Computed values

Compound  Symmetry  System  Functional  Remark  Result  experiment
W4MoC5  P-6m2  -  HSE06  doubtful: it includes the strain energy of another functional's geometry  formation energy -0.21 eV/atom  -
Fr2Mn2BrCl5  Amm2, No. 38  -  RS-DDH  not the ground state  largest spin moment on one atom 4.578 μB  -
HfZr2  P6/mmm  -  LDA  -  volume 21.2 Å³/atom  -
Hg8SSe7  P3m1, No. 156  -  PET-OMAD-S (machine-learned potential)  -  elastic constant C44 11.32 GPa; Poisson's ratio (Hill average) 0.382; longitudinal speed of sound in a polycrystal 2.905 km/s; transverse speed of sound in a polycrystal 1.271 km/s; elastic Debye temperature 140.1 K  -
MnSn2  P4/mmm, No. 123  -  PET-OMat-S (machine-learned potential)  not the ground state  formation energy 0.15 eV/atom  MnSn2 (tetragonal, I4/mcm): formation enthalpy -27.4 kJ/mol (298 K)
Pt3STe3Se2  R3, No. 146  -  optB88-vdW  -  formation energy -0.33 eV/atom  -
K2TaNbO6  Imm2, No. 44  (010) in-plane biaxial strain of -1%  PBEsol  doubtful: the cell's symmetry or starting geometry may have kept it from a lower structure  mean electronic relative permittivity 5.898  -
Mg2CuPt3Zn6  Imm2, No. 44  -  r²SCAN+SOC  -  density of states within about 0.4 eV of the Fermi level 0.312 states/eV per atom; energy of mixing from MgPt2Zn3 and MgCu2Zn3 in the P6/mmm structure -19.45 meV/atom  -
CTi2  P-3m1, No. 164  -  optB86b-vdW  -  density of states within about 0.4 eV of the Fermi level 0.877 states/eV per atom; Drude plasma energy (mean over directions) 3.310 eV; Drude plasma energy (in the basal plane) 3.683 eV; Drude plasma energy (along c) 2.396 eV; resistivity times mean free path, ρλ (mean over directions) 14.54 10⁻¹⁶ Ω m²; resistivity times mean free path, ρλ (in the basal plane) 11.73 10⁻¹⁶ Ω m²  -
Nb5Ir  Cmmm, No. 65  using the V5Ir cell parameters  r²SCAN+SOC  -  density of states within about 0.2 eV of the Fermi level 0.581 states/eV per atom  -
Ru3As7P5  P1, No. 1  -  HSE06  -  calculated smallest direct gap 1.791 eV  -
YSc2GaN4  Cmmm, No. 65  (001) in-plane biaxial strain of -2.4%  HSE06  -  calculated band gap 1.36 eV  -
Cu2InAlS2Se2  P1, No. 1  -  r2SCAN  -  volume 21.3 Å³/atom  -
Sc3In2Al  P4/mmm  -  AM05  -  formation energy -0.47 eV/atom  -
Sb2AlP2As  P-3m1, No. 164  -  TM  doubtful: it includes the strain energy of another functional's geometry  formation energy -0.01 eV/atom  -
MnCuZn6  P4/mmm, No. 123  -  PBEsol  doubtful: it relaxed to a cell whose proportions differ from the given one's by over 8%; without LO-TO splitting  highest zone-center phonon frequency 230 cm-1  -
SrMgAg2Si2  P-3m1  -  r2SCAN  -  phonon-limited resistivity at 300 K 21.9 μΩ cm  -
Mo  Im-3m  -  PET-OMAD-S (machine-learned potential)  -  bulk modulus 259 GPa  bulk modulus 272 GPa (body-centred cubic, XRD in diamond-anvil cell)
chalcopyrite MgSnAs2  I-42d  -  PBEsol  -  lowest optical phonon at the zone centre (negative if imaginary) 56.68 cm⁻¹; mean lattice thermal conductivity at 300 K 8.601 W/(m K); lattice thermal conductivity across the c axis at 300 K 8.481 W/(m K); lattice thermal conductivity along the c axis at 300 K 8.840 W/(m K); mean lattice thermal conductivity at 300 K with a single isotope of each element 8.730 W/(m K)  -
K3Na6As2P  Immm, No. 71  (010) in-plane biaxial strain of -3%  HSE06  without LO-TO splitting  highest zone-center phonon frequency 212 cm-1  -
MoZnAl2  I-4m2, No. 119  -  PET-OMat-S (machine-learned potential)  -  formation energy -0.24 eV/atom  -
Mg2C3  C2/m, No. 12  -  LDA  -  lowest optical phonon at the zone centre (negative if imaginary) 234.6 cm⁻¹  -
SrIn2P2  R-3m  -  r2SCAN  -  hole mass (harmonic mean over directions) 0.144 m_e  -
RbNbSe3  Cmc21, No. 36  -  r2SCAN  -  longest distance from Se to its first shell of neighbours 2.903 Å  -
Ga4PAs3  Pmm2, No. 25  -  GFN1-xTB (tight binding)  -  volume 23.6 Å³/atom  -
Zr2VCr  R-3m, No. 166  -  PBEsol+DMFT  -  largest lasting moment of a d shell in the paramagnet 2.014 μB; largest instantaneous moment of a d shell 2.723 μB  -
BaNiRhP2  I-4m2, No. 119  -  PBEsol  -  bulk modulus 83 GPa  -
Hg5Zn2Se7  I-4m2, No. 119  -  PBEsol  -  elastic constant C44 25.11 GPa; Poisson's ratio (Hill average) 0.359; longitudinal speed of sound in a polycrystal 3.227 km/s; transverse speed of sound in a polycrystal 1.513 km/s; elastic Debye temperature 169.3 K  -
In4AsSb3  Pmm2  +2% biaxial strain in the (001) plane  PET-OMat-S (machine-learned potential)  -  volume 35.3 Å³/atom  -
FrCs3Br4  Cmmm, No. 65  -  r²SCAN+D3(BJ)+SOC  -  mean electron effective mass 0.37 m_e  -
HfRuRhGa  F-43m  -  PBEsol  -  lowest optical phonon at the zone centre (negative if imaginary) 173.6 cm⁻¹  -
W3TaSi2C6  P3m1, No. 156  -  PBEsol  -  density of states within about 0.4 eV of the Fermi level 0.466 states/eV per atom  -